Simulation summary

| Crystal | Space group | Case | Theory | Remark | Magnetization M [μB per atom] | experiment |
|---|---|---|---|---|---|---|
| CrTi2NbN4 | I-4m2 | - | TM | - | 0.32 | - |
| Ni9GaGe2 | P4/mmm | - | r²SCAN | - | 0.12 | - |
| HfZr2VN4 | No. 5 | antiferromagnetic order between adjacent (110) planes | GGA-PBEsol | - | 0.00 | - |
| Zr2FeN | No. 194 | - | HSE | - | 0.32 | - |
| Fe2RhCo2NiGa2 | P-4m2 | - | r²SCAN | - | 1.33 | - |
| Gd2CuPtAl8Ge4 | C2/m | - | HSE | - | 0.89 | - |
| bcc Fe | - | -2.4% strain along [111], no Poisson relaxation | DFT-LDA | - | 1.99 | unstrained Fe (bcc, Im-3m): saturation moment per atom = 2.2 μB |
| Co2PtPd8 | C2/m | on the lattice of Co2PtNi8 | optPBE-vdW | - | 0.52 | - |
| CdCoAl4O8 | F-43m | - | GGA-PBEsol | - | 0.21 | - |
| KCdCrBr6 | P312 | - | PBEsol+SOC | - | 0.33 | - |
| VPtSSe3 | No. 156 | - | GGA-PBEsol | - | 0.20 | - |
| NpSb | No. 123 | - | PBEsol+SOC | - | 1.97 | - |
| Fe5PtPdNi | No. 74 | - | r²SCAN | - | 1.99 | - |
| Hf2VS2Se4 | Cm | - | DFT-LDA | - | 0.13 | - |
| Ba2RuFeS6 | No. 225 | - | TASK | - | 0.78 | - |
| GdNi4Ga2Al | R-3m | - | MS-PBEl | - | 0.89 | - |
| Sc3MoCo4 | No. 123 | - | r²SCAN | - | 0.43 | - |
| α-NiMoO4 | C2/m | +0.8% biaxial strain in the (001) plane | HISS | - | 0.33 | - |
| Sc2Mn3Fe | P63/mmc | - | DFT-LDA | - | 0.19 | - |
| MnCo4Ga5 | No. 123 | - | optPBE-vdW | - | 0.23 | - |
| TiAlO3 | No. 148 | +1% equibiaxial strain in (0001) | r²SCAN | - | 0.20 | - |
| MnRu2Al3 | No. 123 | fixed MnFe2Al3 cell | r²SCAN | doubtful: a control may not isolate what it is meant to, or may not be quite as described | 0.51 | - |
| InMnGaCl6 | P312 | spins alternating (10-11) planes | GGA-PBEsol | - | 0.00 | - |
| cubic Laves phase PuAl2 | - | - | r²SCAN | not the ground state | 1.92 | - |